* matlockite-type BiOBr, start: r²SCAN: GW (G0W0 from r2SCAN) calculated energy gap 3.5 eV; vs experiment: band gap = 2.83 eV (powder, diffuse reflectance)
* RbLiO (Pnma): r2SCAN+U calculated energy gap 3.0 eV
* FeSn2 (I4/mcm): r²SCAN calculated energy gap 0.0 eV
* InAl3(BO3)4 (R32): DD-r2SCANH with spin-orbit coupling calculated energy gap 6.7 eV
* Li4SiS4 (Pnma): r²SCAN calculated energy gap 3.8 eV
* MoPN (P63mc): r²SCAN calculated energy gap 1.2 eV
* BaPo (Fm-3m): HSE calculated energy gap 2.1 eV
* SbTeI (Pnma): an optimally tuned hybrid with spin-orbit coupling calculated energy gap 1.4 eV; vs experiment: SbTeI (phase not stated): optical gap = 1.25 eV (along c, light polarised E parallel to c)